Task: estimate the DFT-r2SCAN result for BaMnO3 (P63mc) (spins ferromagnetic).
Answer: theoretical E_gap 1.14 eV

Q: What does DFT-PBE give for B2 CoFe?
A: The mean density of states in a window of roughly ±0.2 eV centred on EF is 0.682 states/eV per atom, the mean Fermi velocity ⟨vF⟩ is 4.006 10⁵ m/s, the degree of spin polarisation around EF is -53.94 % and the largest on-site spin moment is 2.802 μB.
In the lab, CoFe (Pm-3m) shows an ordered moment of 2.9 μB (for Fe).

Q: What does DFT-r2SCAN give for LiMn3Fe2O8 (R3m) (at 3 GPa)?
A: The mean density of states in a window of roughly ±0.4 eV centred on EF is 0.659 states/eV per atom, the degree of spin polarisation around EF is -49.73 % and the largest on-site spin moment is 3.663 μB.

Task: estimate the DFT-r2SCAN result for 1:2 ordered perovskite Ba3MgNb2O9 (at 7.5 GPa).
Answer: lattice parameter a 5.692 Å, cell parameter along the c axis 6.987 Å, mass density 6.489 g/cm^3, ⟨dNN⟩ 2.140 Å, shortest O nearest-neighbour distance 1.913 Å and largest O–ligand distance in the first coordination shell 2.067 Å
In experiments on Ba3MgNb2O9 (P-3m1) at ambient pressure, a = 5.774, c = 7.087 Å (diffraction). In experiments on Ba3MgNb2O9 (hexagonal perovskite, P-3m1) at ambient pressure, the density is 6.211 g/cm³ (ceramic, X-ray density).

Q: What does DFT (LDA) give for ordered In0.2Ga0.8N (R3m) (-3% biaxial strain in the (0001) plane)?
A: The theoretical E_gap is 0.67 eV.
Experiment gives In0.2Ga0.8N (alloy, P63mc) a band gap of 2.58 eV (film, 51 nm, band-edge photoluminescence peak).

Q: What does DFT-HSE06 give for a nanosheet of WSeTe (remark: doubtful)?
A: The EA is 3.70 eV.

Task: estimate the r2SCAN+SOC result for ordered Ta0.5Nb0.5N (P-6) (remark: doubtful: it includes the strain energy of another functional's geometry).
Answer: formation energy per atom -1.34 eV atom⁻¹

Task: estimate the DFT-PBE result for WNbCuAl5 (P4/mmm).
Answer: mean density of states in a window of roughly ±0.2 eV centred on EF 0.401 states/eV per atom

Q: What does PBE+D3(BJ) give for AlCl3 (C2/m) (-1% biaxial strain in the (001) plane)?
A: The static dielectric constant κ is 5.5.

Q: What does RPBE give for Ba3C (P63/mcm) (-1% biaxial strain in the (0001) plane)?
A: The volume is 44.7 A^3/atom.

Task: estimate the SevenNet-0 (machine-learned potential) result for Sn2GeSi3N8 (Pm) (remark: without LO-TO splitting).
Answer: highest Γ-point phonon frequency 886 1/cm

Q: What does optB86b-vdW give for SbVS4 (P6_3/mmc)?
A: The magnetization M is 0.15 μ_B/atom.

Q: What does DFT-PBEsol give for IrCoSi (Pm)?
A: The mass density is 12.91 g/cm^3, the ⟨dNN⟩ is 2.346 Å, the lattice parameter a is 5.194 Å, the b-axis lattice constant is 3.815 Å, the cell parameter along the c axis is 7.249 Å and the conventional unit-cell parameter β is 90.08 deg.

Task: estimate the DFT-r2SCAN result for Ta2O5 (Pmm2) (remark: doubtful: it includes the strain energy of another functional's geometry).
Answer: formation energy per atom -3.07 eV atom⁻¹
Experiment gives Ta2O5 (phase not stated) a formation enthalpy of -489 kcal/mol (298 K).

Q: What does PET-OMat-S (machine-learned potential) give for MnFePtNi (Cmmm)?
A: The formation energy per atom is -0.14 eV atom⁻¹.

Task: estimate the DFT-HSE06 result for Sn2SbVO6 (Pmm2).
Answer: magnetization M 0.10 μ_B/atom

Task: estimate the DFT-r2SCAN result for NiPS3 (C2/m).
Answer: theoretical E_gap 1.40 eV
Measurements on NiPS3 (C2/m) find an optical gap of 1.6 eV (monoclinic).

Task: estimate the DFT-r2SCAN result for theta-TaN (P-6m2) (+2.4% biaxial strain in the (0001) plane).
Answer: lowest optical phonon frequency at Γ (imaginary shown as negative) 499.4 1/cm

Task: estimate the HSEsol result for InGaO3 (Cm) (+2% uniaxial strain along [010], other dimensions held).
Answer: theoretical smallest valence-to-conduction band gap at the same k-point 2.786 eV
Experiment gives unstrained InGaO3 (β-Ga2O3 type, C2/m) a band gap of 3.3 eV (approximate).

Task: estimate the DFT-PBEsol result for AgCuIn4 (I422).
Answer: theoretical E_gap 0.00 eV

Q: What does DFT-PBE give for ordered SnS0.5Se0.5 (R-3m) (on the lattice of Pb2SSe)?
A: The lowest optical phonon frequency at Γ (imaginary shown as negative) is -84.56 1/cm.

Q: What does DFT-PBEsol give for CdHgS2 (Cm) (-0.5% uniaxial strain along [100]) (remark: doubtful: the gap is so narrow that the bands may be inverted)?
A: The conduction-band effective mass is 0.04 mₑ.

Q: What does DFT-PBEsol give for GaAl4As5 (R3m) (+1% biaxial strain in the (11-20) plane)?
A: The volume is 23.2 A^3/atom.

Q: What does DFT-PBE give for SrGeMoO6 (P312)?
A: The volume is 13.8 A^3/atom.